Simulation summary

At the HSE level, Rb2MnSnSe2S2 (P-421m, no. 113) shows a theoretical band gap of 2.77 eV. According to evGW0 from r²SCAN, ZnH4As2O8 (I-42d) has an evGW0 direct band gap of 7.75 eV. According to r²SCAN+rVV10, elpasolite Cs2NaScBr6 (Fm-3m, no. 225) has a shear elastic modulus of 13 GPa and a modulus of elasticity of 33 GPa. At the r²SCAN level, Cs2HfO3 (Cmce) shows a magnetic moment of 0.00 μB/atom. Experimentally, NiSb2 (Pnnm) has a volume of 20.95 Å³/atom (diffraction). According to r²SCAN, nisbite (NiSb2) has an atomic volume of 21.1 Å3/atom. At the r²SCAN level, palmierite-type Sr3V2O8 (remark: without LO-TO splitting) shows an ω_max(Γ) of 899 cm⁻¹. At the r²SCAN level, Hf2Bi (C2/m, no. 12) shows an atomic volume of 23.5 Å3/atom. According to r²SCAN, SrTi3Sb4 (Fmmm, no. 69) has a crystallographic density Dx of 6.28 g/cm^3, an E_compound − E_competing phases of -23 meV/atom, an atomization energy per atom of 3.99 eV/atom and a DOS at EF of 0.35 per eV per atom. According to r²SCAN, CoNi2 (R-3m, no. 166) has a maximum magnetic moment on an individual atom of 2.01 μ_B, a saturation magnetisation μ_0M_s of 1.22 T, a magnitude of the spin polarization at the Fermi level of 70 % and an energy advantage of parallel spin alignment over the best alternative arrangement of 31 meV per magnetic atom. According to r²SCAN+rVV10, the (111) surface of C4N4S3 (Pbcn) has a surface formation energy of 0.17 J m⁻². At the r²SCANh level, SrLa3Cr2Ru2O12 (P1, no. 1) shows an atomic volume of 12.0 Å3/atom. At the r²SCAN level, Tl4UO5 (I4/m, no. 87) shows an E_compound − E_competing phases of -9 meV/atom.